Li2SnSeS2 (#36), (100)-oriented surface by r2SCAN+rVV10 -> surface energy γ 0.39 J/m^2
PtO2 (P63mc) by HSE06+D3 -> calculated minimum direct band gap 3.78 eV, calculated energy gap including spin-orbit interaction 3.22 eV, ρ_calc 10.98 g cm⁻³, E_compound − E_competing phases 86 meV per atom; vs experimental value: PtO2 (P-3m1): band gap 1.3 eV (film, optical), density 10.2 g/cm³
Cu8Ge (#139) by r²SCAN -> hyperbolic window width ΔE 0.00 eV, chroma C* 12, lightness index L* 85.8, a* 6, colour coordinate b* 11, minimum plasma energy over polarizations 6.99 eV
Mg2AsN3 (#36) by HSE -> calculated E_gap 4.10 eV
CuBC4N4 (#215) by rev-vdW-DF2 -> ΔEf 0.21 eV atom⁻¹
AgMg2AlSe4 (I-42m) by AMSET without the carriers' screening of phonons (r2SCAN's bands fitted to HSE06's, with spin-orbit coupling) -> polar optical phonon (POP) fraction of intrinsic electron scattering at 600 K 94 %, AMSET peak σS² along the most favourable axis divided by σS² along the least favourable axis at equal n-type doping and 600 K 1.0, maximum n-type power factor along the best axis at 600 K (AMSET) 3.8 μW/(cm K²), electrical conductivity σ calculated with AMSET for 10¹⁹ cm⁻³ electron doping at 600 K 102 S/cm, AMSET carrier mobility at an n-type doping level of 10¹⁹ cm⁻³ and T = 600 K 64 cm²/(V s)
C14 NbMn2, (21-30)-oriented surface by r²SCAN -> workfunction 3.97 eV
LuZrN2 (#166) by r²SCAN -> bulk modulus K 227 GPa